Compound	Symmetry	Case	Functional	Remark	Result	experimental value
trigonal Co3Pt4Cu5	P3m1, no. 156	under uniaxial strain of +1.5% in the [11-20] direction, other dimensions fixed	r2SCAN meta-GGA	-	density of states within about 0.4 eV of the Fermi level 0.665 states/eV per atom; spin polarisation near the Fermi level -30.90 %; largest spin moment on one atom 2.111 μB; energy relative to the unstrained cell 3.217 meV/atom; uniaxial stress, positive in tension 4.997 GPa	-
trigonal Li2MgNi3H9	P-3m1, no. 164	(0001) biaxial strain, ε∥ = +3%, ε⊥ = 0	HSE06 hybrid DFT	-	density of states within about 0.4 eV of the Fermi level 0.113 states/eV per atom	-
rhombohedral TaMo3O8	R-3, no. 148	cell parameters taken from TaRu3O8	DFT (PBEsol)	-	density of states within about 0.4 eV of the Fermi level 0.494 states/eV per atom; spin polarisation near the Fermi level 19.02 %	-
WV3O8	P2/m	-	DFT-LDA	-	density of states within about 0.4 eV of the Fermi level 0.564 states/eV per atom; spin polarisation near the Fermi level 41.80 %; largest spin moment on one atom 0.983 μB	-
monoclinic Zr2SnTiTe8	C2/m, no. 12	-	r2SCAN+D3(BJ)	-	density of states within about 0.4 eV of the Fermi level 0.364 states/eV per atom	-
tetragonal HfZrNb2Ga2	P4/mmm, no. 123	-	r2SCAN meta-GGA	-	density of states within about 0.4 eV of the Fermi level 0.736 states/eV per atom	-
tetragonal UAu2Si2	I4/mmm, no. 139	-	HISS	-	density of states within about 0.4 eV of the Fermi level 0.181 states/eV per atom; largest spin moment on one atom 2.725 μB	ordered moment 0.9 μB (for U, give or take 0.1, in an up-up-down pattern of equal moments, at 2 K, by neutron diffraction and magnetisation, on a single crystal)
tetragonal Ba2CoPtN	P4/mmm, no. 123	at 4 GPa	DFT-LDA	doubtful: the average over energy may be far from the value at the Fermi level itself, and can even change the other way	density of states within about 0.4 eV of the Fermi level 0.570 states/eV per atom	-
rhombohedral MnAg4Sn	R3m, no. 160	-	BEEF-vdW	-	density of states within about 0.4 eV of the Fermi level 0.346 states/eV per atom; largest spin moment on one atom 4.192 μB	-
orthorhombic CoNi6Cu5	Immm, no. 71	-	DFT (PBEsol)	-	density of states within about 0.4 eV of the Fermi level 1.181 states/eV per atom; spin polarisation near the Fermi level -45.69 %; largest spin moment on one atom 1.764 μB	-
Ag3Cu3Pt	Cmcm	-	LDA (VWN)	-	density of states within about 0.4 eV of the Fermi level 0.304 states/eV per atom	-
monoclinic RePt3S8	C2/m, no. 12	-	vdW-DF	-	density of states within about 0.4 eV of the Fermi level 0.357 states/eV per atom	-
PdPt3Se8	R-3	+2.4% biaxial strain in the (0001) plane, other dimensions held	r2SCAN meta-GGA	-	density of states within about 0.4 eV of the Fermi level 0.638 states/eV per atom; energy relative to the unstrained cell 15.85 meV/atom; mean in-plane stress, positive in tension 4.998 GPa	-
CuInSn	P4/nmm	-	r2SCAN meta-GGA	-	density of states within about 0.4 eV of the Fermi level 0.332 states/eV per atom; energy relative to the P42/mmc order 5.397 meV/atom	-
monoclinic Mo4Rh8Co3Ir	Cm, no. 8	-	r2SCAN+rVV10	-	density of states within about 0.4 eV of the Fermi level 0.653 states/eV per atom; spin polarisation near the Fermi level 5.35 %; largest spin moment on one atom 1.705 μB	-
NbSn4S6Se4	P3m1	+3.6% shear strain between [11-20] and [1-100]	HSE06+D3(BJ)	-	density of states within about 0.4 eV of the Fermi level 0.124 states/eV per atom; energy relative to the unstrained cell 4.717 meV/atom; shear stress 1.914 GPa	-